Calculated properties

Task: estimate the PET-OMat-S (machine-learned potential) result for monoclinic TaNbO5 (C2/m, no. 12) (-1% uniaxial strain along [010]).
Answer: volume 14.2 Å³/atom

Experimentally, CaF2 (Fm-3m) has a volume of 13.58 Å³/atom (diffraction).
Task: estimate the GGA-PBEsol result for tetragonal CaF2 (P4_2/mnm, no. 136).
Answer: volume 15.7 Å³/atom

Task: estimate the PET-MAD-S 1.6 (machine-learned potential) result for monoclinic Zn3SeTe2 (C2/m, no. 12).
Answer: volume 22.0 Å³/atom

Task: estimate the GGA-PBE result for TiCrN2 (P3m1) (-0.75% uniaxial strain along [0001]).
Answer: volume 11.5 Å³/atom

As measured, KAgO (I-4m2) has a volume of 22.34 Å³/atom (diffraction).
Task: estimate the GGA-PBE result for cubic KAgO (F-43m, no. 216).
Answer: volume 19.3 Å³/atom

Task: estimate the PET-OMAD-S (machine-learned potential) result for hexagonal ordered Ge0.75Si0.25 (P-6m2, no. 187) (+2% uniaxial strain along [0001]).
Answer: volume 22.3 Å³/atom

Q: What does PET-OMat-S (machine-learned potential) give for trigonal YNdO3 (P3m1, no. 156)?
A: The volume is 14.7 Å³/atom.

Task: estimate the GGA-PBEsol result for hexagonal AgAl4 (P-6m2, no. 187).
Answer: volume 16.4 Å³/atom

As measured, Si (Ia-3) has a volume of 18.26 Å³/atom (diffraction).
Q: What does GFN1-xTB (tight binding) give for BC8 Si?
A: The volume is 20.2 Å³/atom.

Task: estimate the SevenNet-l3i5 (machine-learned potential) result for orthorhombic TiTaO4 (Cmmm, no. 65) (at 7.5 GPa).
Answer: volume 11.1 Å³/atom

Task: estimate the PET-OMat-S+D3(BJ) (machine-learned potential) result for trigonal ordered ZnSe0.5Te0.5 (P3m1, no. 156) (-2.4% uniaxial strain along [0001]).
Answer: volume 25.1 Å³/atom

As measured, ZnSe (F-43m) has a volume of 22.76 Å³/atom (diffraction).
Q: What does GGA-PBEsol give for rock salt ZnSe?
A: The volume is 18.4 Å³/atom.

Task: estimate the GGA-PBEsol result for monoclinic Al2Ga2P3As (Pm, no. 6).
Answer: volume 20.9 Å³/atom

Task: estimate the GGA-PBE result for Pt2Si3 (P63/mmc) (+1% uniaxial strain along [1-100]).
Answer: volume 16.3 Å³/atom

As measured, unstrained NiAl (Pm-3m) has a volume of 11.96 Å³/atom (diffraction).
Task: estimate the DFT-LDA result for monoclinic NiAl (C2/m, no. 12) (+2% biaxial strain in the (010) plane).
Answer: volume 12.1 Å³/atom

When unstrained MnSi (P213) is measured, the volume is 11.84 Å³/atom (diffraction).
Q: What does PET-OMat-S (machine-learned potential) give for B20 MnSi (-1% biaxial strain in the (001) plane)?
A: The volume is 11.4 Å³/atom.